Simulation summary

LiYBr4 (lithium yttrium bromide) (P2/m), [010] axis strained uniaxially by -1% by rev-vdW-DF2 -> calculated direct band gap 2.893 eV
C4H12CuN2O4 (P21/c), external pressure of 0.5 GPa by HSE06+D3 -> highest spin moment of any atom 0.691 Bohr magnetons
Au2GeSe3 (Cc) by DFT (r2SCAN) -> average distance from the Au site to its 4 nearest neighbors 2.680 angstrom
F2FeMnO2 (Pmc21) by PBE+U -> volume 11.3 Å^3/atom
In2Ga3As5 (Imm2) by GFN1-xTB (tight binding) -> volume 24.6 Å^3/atom
CCl2F2 (Fdd2), at 1 GPa by B1WC -> calculated direct band gap 7.411 eV
FeSi5 (iron silicide) (I4/mcm), under biaxial strain of -2% in the (001) plane by MS-PBEl -> volume 12.6 Å^3/atom
Rh5Pt intermetallic (Cmmm) by hybrid DFT (HSE06) -> volume 13.8 Å^3/atom
ordered Si0.5Ge0.5 (R3m) by PET-OMat-S (machine-learned potential) -> E − E(P4322 ordering) 1.610 meV atom⁻¹
hematophanite (ClFe3O8Pb4), external pressure of 3 GPa by AM05 -> DOS within ~0.4 eV of EF 0.431 states/eV per atom, spin polarisation in the vicinity of the Fermi level -50.16 %, highest spin moment of any atom 3.598 Bohr magnetons [measured: ClFe3O8Pb4 (P4/mmm) at ambient pressure: ordered moment 3.94 μB (for Fe, 10 K, neutron powder diffraction)]
InSc2Ni (P4/mmm) by revTPSS -> DOS within ~0.2 eV of EF 0.594 states/eV per atom, mean Fermi velocity ⟨vF⟩ 4.461 10⁵ m/s
σ-AlTa2, under biaxial strain of -2.4% in the (001) plane by DFT (r2SCAN) -> DOS within ~0.4 eV of EF 0.549 states/eV per atom, total energy per atom referenced to zero strain 24.25 meV atom⁻¹, average in-plane stress (tensile positive) -9.984 GPa
Al5WCo4 (P4/mmm) by PET-OMat-S (machine-learned potential) -> wavenumber of the lowest-lying optical phonon at the Brillouin zone centre (negative if imaginary) 81.42 cm⁻¹
HfTe2 (hafnium(IV) telluride) (P63/mmc) by rVV10 -> volume 31.8 Å^3/atom
Cd3Mg3S4Se2 (P3m1) by DFT (PBEsol) -> calculated band gap 1.33 eV
monoclinic tetrabromomethane (C2/c), external pressure of 8 GPa by rVV10 -> volume 21.9 Å^3/atom [measured: CBr4 (C2/c) at ambient pressure: volume 31.88 Å³/atom (diffraction)]